DFT results

At the PBEsol level, BiLiPd2 (Fm-3m) shows a density of states within about 0.4 eV of the Fermi energy of 0.443 states/eV per atom.
At the PET-MAD-S 1.6 (machine-learned potential) level, TiMo3N4 (P-6m2) (+2% biaxial strain in the (11-20) plane) shows a V/N of 10 Å³/atom.
At the MACE-MPA-0 (machine-learned potential) level, LaYLu2O6 (P-3m1) shows a V/N of 15 Å³/atom.
At the LDA level, AlNbO4 (aluminum orthoniobate) (Cmmm) (+3% uniaxial deformation along [001], cell otherwise fixed) (remark: without LO-TO splitting) shows a top zone-centre optical mode of 816 cm-1.
According to SevenNet-l3i5 (machine-learned potential), Y2Sc5GaN8 (P4/mmm) (+1% biaxial strain in the (001) plane) has a V/N of 12 Å³/atom.
At the PBEsol level, CdMgO6Zn4 (P2/m) ((001) in-plane biaxial strain of +0.8%) shows a theoretical smallest valence-to-conduction band gap at the same k-point of 0.958 eV.
According to PBEsol, AsIMg2 (R3m) has a V/N of 31 Å³/atom.
At the MACE-MPA-0 (machine-learned potential) level, BaMoO8P2 (C2/m) (uniaxially strained by -2% along [001]) shows a V/N of 15 Å³/atom. In experiments on unstrained BaMoO8P2 (C2/m), the volume is 14.06 Å³/atom (diffraction).
According to PBEsol, NbO4V (Cmmm) ((001) in-plane biaxial strain of -1.6%) has a density of states within about 0.2 eV of the Fermi energy of 0.655 states/eV per atom, a spin polarization around the Fermi energy of 85.92 %, a largest local spin magnetic moment μ_spin of 1.528 μB, a strain energy of 7.057 meV/atom and a half-trace of the in-plane stress tensor (compression negative) of -5.520 GPa.
At the PBE+U level, Rb2V5O13 (I4mm) shows a V/N of 18 Å³/atom.
According to GFN1-xTB (tight binding), ordered In0.75Ga0.25N (P6_3mc) ((10-10) in-plane biaxial strain of +1%) has a strain energy of 1.435 meV/atom and a half-trace of the in-plane stress tensor (compression negative) of 1.417 GPa.
At the optB88-vdW level, CdI2-type hafnium(IV) selenide shows a bulk modulus B of 37 GPa.